Simulation summary

Calculations on cubic KTaO3 (-0.75% equibiaxial strain in (001)) with PET-MAD-S 1.6 (machine-learned potential) yield a volume of 12.6 Å³/atom. When unstrained KTaO3 (Pm-3m) is measured, the volume is 12.69 Å³/atom (298 K, diffraction).
With MACE-MPA-0 (machine-learned potential), we obtain for body-centered tetragonal In (under uniaxial strain of +2.4% in the [100] direction) (remark: doubtful) an energy relative to the unstrained cell of 0.376 meV/atom and a uniaxial stress, positive in tension of 0.191 GPa.
With DFT (PBEsol), we obtain for ZrAl2 (P6/mmm) a mean Fermi velocity of 6.239 10⁵ m/s, a shear modulus (Hill average) of 71.32 GPa, a Young's modulus (Hill average) of 176.9 GPa, an elastic constant C11 of 204.9 GPa, an elastic constant C12 of 73.52 GPa and an elastic constant C13 of 71.70 GPa.
With DFT (r2SCAN), we obtain for WTaN2 (P3m1) a volume of 12.4 Å³/atom.
With DFT (PBEsol), we obtain for RhCu (Pmmn) a phonon-limited resistivity at 300 K of 18.6 μΩ cm.
Calculations on Rb2PdC2 (P-3m1) with GLLB-SC yield a calculated band gap of 3.44 eV. Measurements on Rb2PdC2 (P-3m1) find an optical gap of 2.77 eV (at the absorption edge's inflection point, at an unstated temperature, by diffuse reflectance, on a powder).
Calculations on zinc-blende BP (F-43m) with DFT (PBEsol) yield a calculated smallest direct gap of 3.379 eV. When BP (F-43m) is measured, the smallest direct gap is 4.25 eV (film, photo- and electroreflectance).
With optB88-vdW, we obtain for Ti2VCN2 (P3m1) a calculated band gap of 0.00 eV.
Calculations on ordered Mg0.5Zn0.5Se (P3m1) (biaxially strained by -1.5% in the (0001) plane, cell otherwise fixed) with DFT (PBE) yield a mean electron effective mass of 0.14 m_e.
With Tersoff (force field), we obtain for wurtzite GaN (P63mc) a volume of 11.4 Å³/atom. When it is measured, the volume is 11.52 Å³/atom (diffraction).
Calculations on Ni3Si (Pm-3m) with AM05 (remark: doubtful) yield a density of states within about 0.2 eV of the Fermi level of 0.455 states/eV per atom.
With DFT (r2SCAN), we obtain for HfTi2N3 (I4/mmm) a volume of 10.3 Å³/atom.
Calculations on LiF (Fm-3m) (+0.5% equibiaxial strain in (111)) with DFT (PBEsol) yield an energy relative to the unstrained cell of -0.012 meV/atom and a mean in-plane stress, positive in tension of 0.862 GPa.
Calculations on BeTe (F-43m) with DFT (PBEsol) yield a hole mass (harmonic mean over directions) of 0.277 m_e, a shear modulus (Hill average) of 41.32 GPa, a Young's modulus (Hill average) of 101.2 GPa, an elastic constant C11 of 101.6 GPa and an elastic constant C12 of 40.84 GPa. As measured, BeTe (F-43m) has a C11 of 89 GPa (film, Raman frequencies of folded acoustic phonons).
With DFT (PBEsol), we obtain for OsAl2 (I4/mmm) (+1% biaxial strain in the (110) plane, other dimensions held) a calculated smallest direct gap of 1.215 eV.
With DFT (PBEsol), we obtain for LaMg2Ge2 (P-3m1) a calculated band gap of 0.00 eV.
Calculations on HfSiC2 (P3m1) (-0.8% biaxial strain in the (0001) plane) with optB88-vdW yield a volume of 13.1 Å³/atom.
Calculations on MgCdSe2 (P3m1) with PET-OMAD-S (machine-learned potential) yield a shear modulus (Hill average) of 12.69 GPa, a Young's modulus (Hill average) of 34.94 GPa, an elastic constant C11 of 65.42 GPa, an elastic constant C12 of 42.05 GPa, an elastic constant C13 of 34.54 GPa and an elastic constant C33 of 73.28 GPa.
With DFT (PBEsol), we obtain for hexagonal La2O3 (under uniaxial strain of -2.4% in the [0001] direction) a mean electron effective mass of 1.19 m_e.
Calculations on LiH (Fm-3m) with HSE06@PBE yield a calculated band gap of 3.97 eV.
With PET-OMAD-S (machine-learned potential), we obtain for BN (F-43m) a shear modulus (Hill average) of 337.4 GPa, a Young's modulus (Hill average) of 773.1 GPa, an elastic constant C11 of 708.0 GPa, an elastic constant C12 of 191.6 GPa, an elastic constant C44 of 403.5 GPa and a Poisson's ratio (Hill average) of 0.146. Experimentally, it has a shear modulus of 399 GPa (zincblende, single crystal, Brillouin scattering), a Young's modulus of 850 GPa (cubic, ceramic, 298 K), a C11 of 820 GPa (cubic, 298 K), a C12 of 190 GPa (cubic, 298 K), a C44 of 480 GPa (cubic) and a Poisson's ratio of 0.12 (single crystal, dense-aggregate value from single-crystal elastic constants).
Calculations on cristobalite-type BPO4 with PBE+D3(BJ) (remark: doubtful) yield a hole mass (harmonic mean over directions) of 3.696 m_e.
Calculations on cubic Rb2S with GW (G₀W₀@LDA) yield a calculated band gap of 3.54 eV.
With rev-vdW-DF2, we obtain for ScInN2 (P3m1) a formation energy of -0.90 eV/atom.